Benchmark for LiMn(SO4)(OH) (P21/c)

Volume: calculated: r2SCAN+U 10.6 Å³/atom | lab: 10.56 Å³/atom (diffraction)